First-principles data

| Crystal | Symmetry | System | Functional | Calculated E_g^dir [eV] | experiment |
|---|---|---|---|---|---|
| monoclinic HfO2(010) | No. 14 | 10.3 Å film | HSE06@PBE | 3.295 | bulk HfO2 (monoclinic, P21/c): smallest direct gap 5.61 eV (powder, 300 K, diffuse reflectance) |